Computed values

* Cu3Pt2 (space group #164): EAM (force field) lowest Γ-point phonon frequency excluding acoustic modes (imaginary reported as negative) 68.52 1/cm
* BeF2 (space group P6222): r2SCAN meta-GGA (remark: doubtful) mean nearest-neighbour distance 1.545 angstrom, a-axis lattice constant 4.864 angstrom; vs experiment: a = 4.9, c = 5.38 Å (diffraction)
* zincblende GaP, biaxial ε_∥ = +1.5%, (001) plane: rSCAN (remark: doubtful: the k-points may have missed a band edge, or a crossing of bands) CBM effective mass 0.31 mₑ; vs experiment: GaP (F-43m): electron mass = 0.25 m_e (n-type, cyclotron mass, B along [100], pulsed-field cyclotron resonance)
* δ′-NbN, biaxial ε_∥ = +1%, (0001) plane: GGA-PBEsol average volume per atom 10.6 Å^3/atom; vs experiment: unstrained NbN (P63/mmc): volume = 10.55 Å³/atom (diffraction)
* Al2ScN3 (space group #119): SevenNet-0 (machine-learned potential) Voigt–Reuss–Hill shear modulus 69.19 GPa, aggregate Young's modulus Y (VRH) 184.6 GPa, C11 315.6 GPa, C12 79.38 GPa, C13 160.4 GPa, C33 239.3 GPa
* CaSrF4 (space group #123): GGA-PBEsol bulk modulus K 80 GPa
* PbAg3 (space group #221): LAK (remark: doubtful) density of states N(E) averaged over approximately E_F ± 0.4 eV 0.330 states/eV per atom
* WTaC2 (space group Pmm2): r2SCAN meta-GGA formation energy -0.24 eV atom⁻¹